According to PET-MAD-S 1.6+D3(BJ) (machine-learned potential), rhombohedral Al2RaBr6 in #146 has an atomic volume of 35.4 Å^3/atom. In the lab, AgZn (Pm-3m) shows a volume of 15.72 Å³/atom (diffraction). According to PBEsol+D3(BJ), tetragonal AgZn in #141 has an atomic volume of 14.6 Å^3/atom. According to r2SCAN, rhombohedral Al7P2As3N2 in #160 has an atomic volume of 18.4 Å^3/atom. At the r2SCAN+SOC level, monoclinic InCsSe2 in #15 shows an atomic volume of 38.5 Å^3/atom. According to PBEsol, monoclinic Ta2AlScO8 in #10 has an atomic volume of 11.0 Å^3/atom. According to vdW-DF-cx, tetragonal ordered In0.5Al0.5N in #122 (uniaxial [001] strain of -1%) has an atomic volume of 12.9 Å^3/atom. According to PBEsol+D3, rhombohedral SrPH in #160 has an atomic volume of 19.7 Å^3/atom. At the vdW-DF2 level, cubic CuNiMg2 in #225 shows an atomic volume of 15.5 Å^3/atom. Experiment gives unstrained InPd2Gd (Fm-3m) a volume of 19.27 Å³/atom (diffraction). At the HSE06 level, Heusler InPd2Gd (ε_biax = +1% in the (001) plane) shows an atomic volume of 20.0 Å^3/atom. According to r2SCAN, orthorhombic NbTa2Na3O9 in #65 has an atomic volume of 12.3 Å^3/atom. According to optB86b-vdW, TiW2C2 in Immm has an atomic volume of 11.7 Å^3/atom. When unstrained Mg3BN3 (P63/mmc) is measured, the volume is 12.46 Å³/atom (diffraction). At the PET-OMAD-S (machine-learned potential) level, tetragonal magnesium boron nitride (Mg3BN3) in #123 (uniaxial [001] strain of +2%) shows an atomic volume of 10.8 Å^3/atom.